According to PET-OMAD-S (machine-learned potential), Ruddlesden–Popper Sr3Ti2O7 (I4/mmm) (+2% biaxial strain in the (001) plane) has a volume of 13.1 Å³ per atom. In experiments on unstrained Sr3Ti2O7 (I4/mmm), the volume is 12.92 Å³/atom (diffraction).

At the DFT-PBEsol level, LiIn (Pm-3m) (remark: doubtful: it includes the strain energy of another functional's geometry) shows an energy relative to the Fd-3m structure of -4.45 meV/atom.